DFT results

La2Rh2Au (space group P4/mbm) by DFT (r2SCAN) => cell volume per atom 22.3 Å3/atom
WCrCa₂O₆ (space group P-1) by r2SCAN+U => cell volume per atom 11.4 Å3/atom
HfY₃K₃Se₈ (space group R-3m) by r2SCAN+rVV10 => cell volume per atom 29.6 Å3/atom
RuCoKP₂ (space group I-4m2) by DFT (r2SCAN) => cell volume per atom 19.0 Å3/atom
RhPt3Ga2 (space group Pmc21) by DFT (r2SCAN) => cell volume per atom 14.6 Å3/atom
Fe₄MgCu₃O₁₂ (space group Im-3) by r2SCAN+U => cell volume per atom 9.8 Å3/atom
SnPd₂LaSb (space group P4/nmm) by DFT (r2SCAN) => cell volume per atom 23.0 Å3/atom
Co₆Ta₅Hf₂ (space group R-3m) by DFT (r2SCAN) => cell volume per atom 14.7 Å3/atom
AcPaSi2O8 (space group I-4m2) by DFT (r2SCAN) => cell volume per atom 13.6 Å3/atom
AuPd₂Ba (space group R-3m) by DFT (r2SCAN) => cell volume per atom 21.3 Å3/atom
Ni₄TiGe (space group C2/m) by DFT (r2SCAN) => cell volume per atom 11.6 Å3/atom
Rh2CoAl (space group P4/mmm) by DFT (r2SCAN) => cell volume per atom 13.0 Å3/atom
KCdSbCl6 (space group P312) by r2SCAN+rVV10 => cell volume per atom 29.7 Å3/atom
Ta₂Zn₂CuO₈ (space group C2/c) by DFT (r2SCAN) => cell volume per atom 11.2 Å3/atom
PtMoZr₂ (space group P4/mmm) by DFT (r2SCAN) => cell volume per atom 18.5 Å3/atom
ordered Rb₁.₅Li₀.₅US₃ (space group C2/m) by r2SCAN+rVV10 => cell volume per atom 27.0 Å3/atom
Y2NS (space group P63/mmc) by DFT (r2SCAN) => cell volume per atom 17.9 Å3/atom
AgRh₃Y₄ (space group P4/mmm) by DFT (r2SCAN) => cell volume per atom 20.9 Å3/atom
SnZn₂Ti (space group P4/mmm) by DFT (r2SCAN) => cell volume per atom 16.6 Å3/atom
CuFeSc₄ (space group P4/mmm) by DFT (r2SCAN) => cell volume per atom 19.9 Å3/atom
Fe2Ni5Pt2 (space group C2/m) by DFT (r2SCAN) => cell volume per atom 12.1 Å3/atom
eta-uranium trioxide by DFT (r2SCAN) => cell volume per atom 13.5 Å3/atom [lab value: UO3 (Pm-3m): volume 17.82 Å³/atom (diffraction)]
Ba2RhSbO6 (space group Fm-3m) by DFT (r2SCAN) => cell volume per atom 13.4 Å3/atom
Al₂Au₅Sr (space group Immm) by DFT (r2SCAN) => cell volume per atom 20.3 Å3/atom